Computed values

r2SCAN+rVV10 gives NaSnBr₃ [No. 173] a lowest Γ-point optical vibrational wavenumber of 35 1/cm, a maximum zone-center phonon frequency with LO-TO splitting of 204 1/cm and a mean infrared-active phonon frequency of 69 1/cm.
r²SCAN predicts that mazorite (Ba₃(PO₄)₂) has an electronic contribution to the dielectric constant of 3.11, a lowest Γ-point optical vibrational wavenumber of 67 1/cm and a maximum zone-center phonon frequency with LO-TO splitting of 1113 1/cm.
GGA-PBEsol gives ZnB2N2 [P-3m1] a net spin moment of 0.00 Bohr magnetons per atom.
r2SCAN+rVV10 gives Sr₂AgBiSe₄ [No. 65] a net spin moment of 0.00 Bohr magnetons per atom.
r2SCAN+rVV10 gives LiZnPS₄ [No. 82] a ρ_calc of 2.63 g cm⁻³, an energy relative to competing phases of -2 meV atom⁻¹ and a cohesive energy per atom of 3.52 eV atom⁻¹.
r2SCAN+rVV10 predicts that Cu₆W₅S₁₀I₆ [No. 1] has a heat of formation of -0.56 eV atom⁻¹.
DD-r2SCANH with spin-orbit coupling gives Tl3AsO4 [P63] a theoretical bandgap of 3.84 eV.
r2SCAN+rVV10, with polar phonons by Feynman's polaron predicts that NaBaP [No. 189] has a Fröhlich polaron mass for electrons of 0.473 mₑ and a hole large-polaron effective mass of 0.477 mₑ.
PBEsol, at 300 K with vibrations gives Sr₄LaRh₆P₆ [No. 229] a mean atomic volume at room temperature from the PBEsol functional with lattice vibrations of 18.51 A^3/atom.
r2SCAN+rVV10 gives Rb4ZnO3 [P-1] a net spin moment of 0.00 Bohr magnetons per atom.
PET-OMat, anharmonic (SCPH), on a structure that the potential relaxed and DFT didn't gives ThAsF [No. 129] (temperature: 300) a lowest static phonon frequency in the supercell at room temperature (SCPH, machine-learned potential) of 32 1/cm, a static ω of the softest cell-doubling phonon (T = 300 K, SCPH, ML potential) of 32 1/cm, a σ^A(300 K) from SCPH using an ML potential of 0.26, a vibrational free energy at room temperature from SCPH with a machine-learned potential of -30.8 meV atom⁻¹ and a minimum T with no imaginary phonon modes (SCPH + MLIP) of 0.0 K.
r2SCAN+rVV10 gives Cd₇In₂Te₁₀ [No. 5] a ρ_calc of 5.74 g cm⁻³, an energy relative to competing phases of 5 meV atom⁻¹ and a cohesive energy per atom of 2.58 eV atom⁻¹.
HSE predicts that NaInAl₂Te₄ [No. 97] has a theoretical minimum direct energy gap of 2.38 eV.
r²SCAN gives YZrN₂ [No. 166] a spectral width of the transparent region above the lowest plasmon frequency of 0.43 eV, a width of the hyperbolic energy window of 0.00 eV, a CIELAB L* of 76, a b* color value (+ yellow, − blue) of 70, a lowest of the three principal plasma energies of 6.05 eV and an α_sol (flat surface) of 31 %.
GGA-PBEsol gives NaBaCoH₆ [No. 216] a net spin moment of 0.00 Bohr magnetons per atom.
r2SCAN+rVV10 gives Sc(SCN)S [No. 59] a lowest optic-mode frequency ω_opt,min of -28 1/cm and a maximum zone-center phonon frequency with LO-TO splitting of 2023 1/cm.
DFT-LDA gives Re₇Tc₂ [No. 166] an inverse absorption coefficient α⁻¹ at 30.4 nm from time-dependent density functional theory of 27.0 nm, an inverse absorption coefficient α⁻¹ at 58.4 nm from time-dependent density functional theory of 4.0 nm, a TDDFT reflectance at 30.4 nm of 0.20 % and a TDDFT reflectance at 58.4 nm of 49.2 %.
r2SCAN, from the optical spectrum predicts that ThPtP [No. 187] has a conduction-electron plasma energy of 3.57 eV.
r²SCAN gives inverse perovskite Lu₃InN a net spin moment of 0.00 Bohr magnetons per atom.
Boltzmann equation in PET-MAD, on a structure that the potential relaxed and DFT didn't predicts that RbTiBO₄ [No. 157] (temperature: 300) has a coherence fraction κC/κL at room temperature (MLIP, BTE) of 21 %, a 4ph share of the total scattering rate of heat-carrying phonons at room temperature (phonon BTE with an ML potential) of 10 % and a MLIP-BTE mean free path Λ50 at 50% thermal conductivity accumulation at room temperature of 6.6 nm.
r²SCAN predicts that LaB2N3 [P-62m] has a theoretical bandgap of 1.57 eV.
HSE06+D3 gives ZrSe₃ [No. 11] a theoretical bandgap of 0.68 eV. Measurements on it find an optical gap of 1.2 eV (ZrSe3 type, optical absorption).
HSE gives SrH₂ [No. 129] a volume of 15.2 A^3/atom. Experiment gives SrH2 (Pnma) a volume of 14.93 Å³/atom (293 K, diffraction).
GGA-PBEsol gives SrAu2Zn3 [P6/mmm] a theoretical bandgap of 0.00 eV.
rev-vdW-DF2 predicts that AlC₂N₃ [No. 40] has a net spin moment of 0.00 Bohr magnetons per atom.
GGA-PBEsol gives Pd2ZnSb [Fm-3m] an Allen–Dynes logarithmic average frequency of 6.7 meV, a λL (clean limit) of 43 nm, a superconducting coherence length in the clean limit of 316 nm, a superconducting gap variation over the Fermi surface of 60 % and an electron–phonon coupling constant times mean square phonon energy of 65 meV².
r²SCAN gives LiMgBO₃ [No. 15] a volume of 9.4 A^3/atom.
r²SCAN gives Ag₅Au₃S₄ [No. 166] a ρ_calc of 8.55 g cm⁻³, an energy relative to competing phases of -11 meV atom⁻¹ and a cohesive energy per atom of 3.18 eV atom⁻¹.
r2SCAN, for the best-conducting or the mean polarisation gives LiMgIn₂ [No. 123] a lowest plasmon excitation energy (polarization-averaged or polarized along the best-conducting direction) of 11.54 eV.
HSE predicts that PbInCl3 [R3c] has a theoretical minimum direct energy gap of 3.77 eV.
HSE gives Mg₅TaO₃N₃ [No. 8] a theoretical bandgap of 2.13 eV.
r2SCAN+rVV10 gives Cs2AgSbI6 [Fm-3m] a conduction-band effective mass of 0.21 mₑ.